Simulation summary

Task: estimate the DFT (r2SCAN) result for Mo6Ga2Ge7 (space group R-3).
Answer: V/N 17.1 Å3/atom

Task: estimate the DFT (r2SCAN) result for TiPd$_3$Cu$_2$ (space group No. 164).
Answer: V/N 13.8 Å3/atom

Task: estimate the DFT (r2SCAN) result for MnSn$_2$ (space group No. 140).
Answer: V/N 21.1 Å3/atom
As measured, it has a volume of 20.13 Å³/atom (diffraction).

Task: estimate the DFT (r2SCAN) result for NbFeAl (space group No. 74).
Answer: V/N 14.5 Å3/atom

Q: What does DFT (r2SCAN) give for Pd3AuN (space group Pm-3m)?
A: The V/N is 14.1 Å3/atom.

Q: What does r2SCAN+D4 give for Bi$_2$MoO$_6$ (space group No. 5)?
A: The V/N is 14.9 Å3/atom.
In experiments on Bi2MoO6 (Pca21), the volume is 13.62 Å³/atom (diffraction).

Task: estimate the r2SCAN+rVV10 result for LiTaIrGa (space group F-43m).
Answer: V/N 14.2 Å3/atom

Q: What does DFT (r2SCAN) give for TaCo$_3$ (space group No. 166)?
A: The V/N is 11.8 Å3/atom.
In experiments on it, the volume is 12.21 Å³/atom (diffraction).

Q: What does DFT (r2SCAN) give for La3Mg3Ni2Cu (space group P-62m)?
A: The V/N is 22.6 Å3/atom.

Task: estimate the r2SCAN+rVV10 result for V7Te10 (space group C2/m).
Answer: V/N 24.3 Å3/atom

Task: estimate the SCAN result for silver subfluoride (Ag$_2$F) (space group No. 164).
Answer: V/N 14.7 Å3/atom
In the lab, it shows a volume of 14.56 Å³/atom (diffraction).

Q: What does DFT (r2SCAN) give for Zr$_3$N$_4$ (space group No. 12) (without spin polarization)?
A: The V/N is 14.7 Å3/atom.
In experiments on Zr3N4 (I-43d), the volume is 10.94 Å³/atom (diffraction).

Task: estimate the r2SCAN+rVV10 result for SrY$_3$Si$_4$ (space group No. 63).
Answer: V/N 22.8 Å3/atom

Q: What does DFT (r2SCAN) give for Mg$_2$OS (space group No. 59)?
A: The V/N is 13.9 Å3/atom.

Q: What does DFT (r2SCAN) give for Ni$_5$CdB$_4$ (space group No. 12)?
A: The V/N is 9.2 Å3/atom.

Q: What does DFT (PBEsol) give for Ti13Nb4O4N15 (space group P-3m1)?
A: The V/N is 10.1 Å3/atom.

Q: What does DFT (r2SCAN) give for Co$_3$Ga$_2$Ge (space group No. 51)?
A: The V/N is 11.8 Å3/atom.

Task: estimate the DFT (r2SCAN) result for Li4BaCa2Si2N6 (space group C2/m).
Answer: V/N 12.6 Å3/atom

Task: estimate the r2SCAN+D4 result for Lu$_4$SeSI$_4$ (space group No. 166).
Answer: V/N 29.0 Å3/atom

Q: What does r2SCAN+rVV10 give for NaIn$_5$Se$_4$S$_4$ (space group No. 216)?
A: The V/N is 24.9 Å3/atom.

Q: What does DFT (r2SCAN) give for Mg$_2$AlGe$_2$P$_5$ (space group No. 4)?
A: The V/N is 21.8 Å3/atom.

Task: estimate the r2SCAN+rVV10 result for Be$_3$WN$_4$ (space group No. 121).
Answer: V/N 8.9 Å3/atom

Q: What does DFT (r2SCAN) give for Li$_7$Ag$_{32}$AuF$_{40}$ (space group No. 3)?
A: The V/N is 13.1 Å3/atom.

Q: What does DFT (r2SCAN) give for ThN$_2$ (space group No. 15)?
A: The V/N is 14.3 Å3/atom.